Simulation summary

Formula  Symmetry  System  Method  Remark  Result  observed
MgCd3O4  P3m1  -  PBEsol  doubtful: the gap is so narrow that the bands may be crossed or inverted  theoretical smallest direct gap 0.120 eV  -
EuPbSeTe  R3m, rhombohedral  +1.5% isotropic strain within the (0001) plane  PBEsol  -  out-of-plane strain ε⊥ for the (0001) orientation -1.676 %  -
CuPt-ordered GaP0.5As0.5  -  -  HSE03  -  theoretical electronic band gap 1.7 eV  GaP0.5As0.5 (alloy, F-43m): band gap = 2.0 eV (300 K)
HgIn  R-3m  -1.2% biaxial strain in the (0001) plane  PBEsol  -  theoretical electronic band gap 0.0 eV  unstrained HgIn (R-3m): band gap = 0 eV (a metal, no gap)
ordered Ga1.5In0.5O3  Cm, monoclinic  at p = 5 GPa  HSE06@PBE  -  theoretical smallest direct gap 3.597 eV  Ga1.5In0.5O3 (alloy, monoclinic beta-Ga2O3 type (dominant), C2/m): band gap = 4.55 eV (film)
Sn2Si5Ge7  Imm2  Imm2 order with 43% unlike pairs  LDA  doubtful: it includes the strain energy of another functional's geometry  enthalpy of formation 0.1 eV/atom  -
ordered Mg0.5Cd0.5Te  P4/mmm, tetragonal  -  PBE  -  mean density of states in a window of roughly ±0.2 eV centred on EF 0.256 states/eV per atom; mean Fermi velocity ⟨vF⟩ 4.008 10⁵ m/s  -
FeBrCl  -  2D sheet  PBE+U  -  maximum local spin moment 3.747 μ_B  -